1. HfSiO4 (hafnium orthosilicate) [P21]: PET-MAD-S 1.6 (machine-learned potential) atomic volume 9.9 Å³/atom [observed: HfSiO4 (I41/amd): volume = 10.73 Å³/atom (diffraction)]
2. MoBC [P-6m2]: r2SCAN (remark: doubtful: it relaxed to a cell whose proportions differ from the given one's by over 8%) atomic volume 9.0 Å³/atom
3. SiO2 (silicon dioxide) [Ima2], +0.5% biaxial strain parallel to (001): PBE+D3 atomic volume 18.2 Å³/atom [observed: unstrained SiO2 (P3221): volume = 12.57 Å³/atom (diffraction)]
4. Cu2Se (cuprous selenide) [Pn-3m]: PBEsol atomic volume 23.3 Å³/atom [observed: Cu2Se (F-43m): volume = 16.60 Å³/atom (diffraction)]